r²SCAN predicts that Y3Os2Ge3 [Cmcm] has a current spin polarization P (majority minus minority) of 0.0 %, a smallest principal plasma frequency of 1.64 eV, a max. eigenvalue of the ωp tensor of 2.72 eV, an electron mean free path–resistivity product λρ_0 of 36.2 10⁻¹⁶ Ω m², a ρ × λ (best axis) of 23.1 10⁻¹⁶ Ω m² and a resistivity–mean free path product along the least favorable axis of 51.6 10⁻¹⁶ Ω m².

r²SCAN predicts that cubic LaH3 has a ρ of 5.45 g/cm^3, an E_hull (compound itself excluded from the hull) of -29 meV atom⁻¹ and a cohesive energy per atom of 3.41 eV atom⁻¹. Experimentally, it has a density of 5.36 g/cm³ (face-centred cubic).

HSE06 predicts that YTh2TaO8 [#13] has a calculated Eg (direct) of 5.36 eV, a calculated band gap with SOC of 4.99 eV, a ρ of 8.74 g/cm^3 and an E_hull (compound itself excluded from the hull) of 54 meV atom⁻¹.

r²SCAN predicts that RbTiF5 [Pmma] has an average volume per atom of 15.4 A^3/atom.

r²SCAN, of the electrons alone, at long wavelengths predicts that TaO2(ClO2) [Cc] has a birefringence of 0.100 and a refraction index of 2.076.

r²SCAN+U predicts that Tl2CoFeO6 [#146] has a calculated E_gap of 1.11 eV.

r²SCAN predicts that Cs8Hf4SbF21 [#156] has a ρ of 5.04 g/cm^3, an E_hull (compound itself excluded from the hull) of 43 meV atom⁻¹ and a cohesive energy per atom of 4.97 eV atom⁻¹.

r²SCAN gives NaBaIrH6 [#216] a fraction of the positive contribution to thermal expansion canceled by modes with negative Grüneisen parameters at 300 K (r2SCAN) of 0.0 %.

r²SCAN+rVV10 predicts that LuCuAl [#189] has an average volume per atom of 17.7 A^3/atom.

r²SCAN predicts that CsGaGe5AsTe [Amm2] has a heat of formation of -0.23 eV atom⁻¹.

r²SCAN predicts that LuGe2 [#63] has a hyperbolic window width ΔE of 0.00 eV, a CIELAB chroma of 6, a lightness L* of 78, an a* value of 4, a colour coordinate b* of 4 and a lowest plasma energy ħω_p over all polarisations of 3.95 eV.

r²SCAN predicts that KSb3O4I2 [#1] has an average volume per atom of 24.6 A^3/atom.

HSE06 predicts that spinel CdAl2O4 [#227] has a heat of formation of -2.54 eV atom⁻¹. When it is measured, the formation enthalpy is -1917 kJ/mol (298 K, Kubaschewski's thermochemical tables).

r²SCAN, of the electrons alone, at long wavelengths gives InAlTe3 [#9] a refraction index of 2.831 and a birefringence of 0.130.

r²SCAN+rVV10 predicts that ordered Ge0.8Si0.2 [#88] has a minimum optical phonon frequency at q = 0 of 104 1/cm and an ω_max(Γ) with LO–TO splitting of 399 1/cm.

r²SCAN, averaged at 300 K predicts that AgFeSe2 [#115] has an average hole effective mass of 1.03 m0.

rev-vdW-DF2 predicts that PbBi2PdSe4 [R-3m] has an average volume per atom of 26.3 A^3/atom.

r²SCAN predicts that BaSn(BO3)2 [#148] has a thermal pressure coefficient at 300 K (r2SCAN) of 0.92 MPa/K and a r2SCAN magnitude of the isochore slope ∂p/∂T at T = 300 K of 0.92 MPa/K.

r²SCAN predicts that KCuS [Pnma] has a calculated E_gap of 1.94 eV.

a learned potential predicts that La5DyAl2 [#38] (pair: Dy La) has a minimum ΔE_swap for one atom pair (MLIP energies and geometries, no DFT relaxation) of -0.07 eV and a lowest alternative site-ordering energy with the crystal as zero, by MLIP on cells optimised with the MLIP and not DFT (smallest cells, or any cell when clearly below zero) of -4 meV atom⁻¹.

r²SCAN+rVV10 predicts that Th2COCl2 [#115] has a heat of formation of -2.44 eV atom⁻¹.

HSE06 gives Cs3GaWO6 [#3] a calculated E_gap of 4.87 eV.

GW (G₀W₀@r²SCAN) predicts that ordered Sn0.5Ge0.5F2 [#4] (start: r²SCAN) has a calculated E_gap of 6.18 eV.

r²SCAN+rVV10 gives Hg2Mo4Te3Se5 [#6] a minimum optical phonon frequency at q = 0 of 14 1/cm and an ω_max(Γ) with LO–TO splitting of 336 1/cm.